Simulation summary

MgNi6P4 (P-6m2) / DFT (r2SCAN) / bulk elastic modulus: 181 GPa
Cs2Pt (No. 194) / DFT (r2SCAN) / bulk elastic modulus: 17 GPa
rhombohedral BiFeO3 (No. 161) / r2SCAN+U / bulk elastic modulus: 112 GPa; vs experiment: bulk modulus 100 GPa (powder, synchrotron XRD in a diamond anvil cell at room temperature)
TbZn12 (No. 139) / DFT (r2SCAN) / bulk elastic modulus: 96 GPa